DFT results

LDA predicts that SrNiCuAu [Pm, No. 6] (-0.5% equibiaxial strain in (100)) has a density of states within about 0.2 eV of the Fermi energy of 0.445 states/eV per atom, an elastic strain energy of 0.388 meV atom⁻¹ and an average of the two in-plane principal stresses (tension taken as positive) of -0.663 GPa.
r2SCAN+D3(BJ) gives W2ReS4Se2 [Cm, No. 8] (at p = 2 GPa) a density of states within about 0.2 eV of the Fermi energy of 0.476 states/eV per atom.
SG4 gives Sc2InAuSe4 [P2/m, No. 10] a density of states within about 0.2 eV of the Fermi energy of 0.143 states/eV per atom.
LDA gives tetragonal SrRuO3 [I4/mcm, No. 140] (at p = 1.5 GPa) a density of states within about 0.2 eV of the Fermi energy of 0.731 states/eV per atom, a DOS spin polarization near EF of -10.73 % and a maximum local spin moment of 0.851 Bohr magnetons. Measurements on SrRuO3 (Pnma) find an ordered moment of 1.4 μB (for Ru, at a low temperature, by neutron diffraction, on a powder).
PBEsol predicts that Ti3TaCd2C2 [P3m1, No. 156] (lattice fixed to that of Ti3TaIn2C2) has a density of states within about 0.2 eV of the Fermi energy of 0.625 states/eV per atom, a Voigt–Reuss–Hill shear modulus of 76.81 GPa, a Young's modulus (Voigt–Reuss–Hill average) of 193.0 GPa, an elastic tensor component C11 of 261.1 GPa, an elastic tensor component C12 of 60.09 GPa and an elastic tensor component C13 of 78.24 GPa.
BEEF-vdW gives TiPtNiMg [F-43m] a density of states within about 0.2 eV of the Fermi energy of 0.840 states/eV per atom and a mean carrier speed at the Fermi energy of 3.524 10⁵ m/s.
LDA predicts that Ga5Bi2AsSb2 [I-4m2, No. 119] has a density of states within about 0.2 eV of the Fermi energy of 0.060 states/eV per atom.
AM05 predicts that Y3AgO [P4/mbm] has a density of states within about 0.2 eV of the Fermi energy of 0.754 states/eV per atom.
PBEsol predicts that hexagonal WC [P-6m2] (-0.75% biaxial strain in the (11-20) plane) has a density of states within about 0.2 eV of the Fermi energy of 0.149 states/eV per atom, an elastic strain energy of 3.567 meV atom⁻¹ and an average of the two in-plane principal stresses (tension taken as positive) of -6.747 GPa.
PBEsol gives PbZnSnS3 [P3m1, No. 156] a density of states within about 0.2 eV of the Fermi energy of 0.058 states/eV per atom.
HSE06 gives YHf2Al4 [I4/mmm, No. 139] (+1.6% (001) biaxial strain, out-of-plane dimension fixed) a density of states within about 0.2 eV of the Fermi energy of 0.532 states/eV per atom.
r2SCAN+D3(BJ)-ATM gives Sc4CdCu2Zn [R-3m] (-1.5% biaxial strain in the (0001) plane) a density of states within about 0.2 eV of the Fermi energy of 0.703 states/eV per atom, an elastic strain energy of 4.970 meV atom⁻¹ and an average of the two in-plane principal stresses (tension taken as positive) of -2.985 GPa.
LDA predicts that PtCo3B2 [Fmm2, No. 42] has a density of states within about 0.2 eV of the Fermi energy of 1.231 states/eV per atom, a DOS spin polarization near EF of -53.90 % and a maximum local spin moment of 0.872 Bohr magnetons.
optB88-vdW predicts that Ti2Cu3 [I4/mmm, No. 139] (+1% equibiaxial strain in (001)) has a density of states within about 0.2 eV of the Fermi energy of 0.891 states/eV per atom, a DOS spin polarization near EF of -5.29 % and a maximum local spin moment of 0.297 Bohr magnetons.
LDA predicts that Mg3Sn5 [Pmmm, No. 47] (lattice fixed to that of In3Sn5) (remark: doubtful) has a density of states within about 0.2 eV of the Fermi energy of 0.421 states/eV per atom.
HSEsol predicts that SnSi8C [R3m, No. 160] (-2.4% [11-20] uniaxial strain, lateral dimensions fixed) has a density of states within about 0.2 eV of the Fermi energy of 0.096 states/eV per atom, an elastic strain energy of 4.967 meV atom⁻¹ and a uniaxial stress (tension positive) of -3.877 GPa.